First-principles data

## Cs3Sb (P63/mmc), on the lattice of Cs3As
r2SCAN results
mean nearest-neighbour (NN) spacing: 3.709 Å
⟨d⟩ from the Sb site to its 6 NNs: 3.709 Å

## NiAs-type SnCu, +1% uniaxial strain along [0001]
LDA results
cell volume per atom: 18.0 A^3/atom
expt.: unstrained SnCu (P63/mmc): volume 19.33 Å³/atom (diffraction)

## SnGeS2Se2 (P2/m)
HSE06@PBE results
calculated minimum direct energy gap: 1.159 eV

## Cu3NbSe2S2 (Cmm2)
GLLB-SC results
remark: doubtful
electron band mass: 1.11 m_0

## RbMg4ScAs4 (P2/m), +2% biaxial strain in the (001) plane
HSE03 results
calculated bandgap: 1.02 eV

## WMoO6 (Amm2), +1.5% uniaxial strain along [010]
PBE results
energy relative to the unstrained structure: 0.910 meV atom⁻¹
uniaxial stress (+ tensile, − compressive): 1.505 GPa

## La2ScGaO6 (Fm-3m)
r2SCAN results
remark: doubtful
reciprocal of the direction-averaged inverse hole effective mass: 0.975 m_0

## Sc2InGaO6 (P-3m1), -0.75% uniaxial strain along [0001]
SevenNet-l3i5 (machine-learned potential) results
cell volume per atom: 12.6 A^3/atom

## hexagonal nickel selenide (P6_3/mmc)
PET-OMat-S (machine-learned potential) results
remark: without LO-TO splitting
highest-frequency Γ mode without LO–TO splitting: 221 cm⁻¹

## Al3As2Sb (P3m1), -1.5% uniaxial strain along [0001]
PET-MAD-S 1.6 (machine-learned potential) results
remark: without LO-TO splitting
highest-frequency Γ mode without LO–TO splitting: 375 cm⁻¹

## GeSSe (P2/m)
optB88-vdW results
remark: doubtful
average DOS within approximately ±0.2 eV of the Fermi level: 0.145 states/eV per atom

## BeHgZn2Te4 (C2)
HSE06@PBE results
calculated bandgap: 1.82 eV

## Sc4AlN5 (I4/mmm), at 7.5 GPa
HSE06 results
calculated minimum direct energy gap: 1.036 eV

## SnHfO4 (P-42_1m)
GW (G₀W₀@PBE) results
calculated bandgap: 3.80 eV

## SnSiO4 (Cmmm)
rev-vdW-DF2 results
reciprocal of the direction-averaged inverse hole effective mass: 1.555 m_0

## ZnHg2STe2 (P3m1), on the lattice of CdHg2STe2
MACE-MPA-0 (machine-learned potential) results
compression modulus: 29 GPa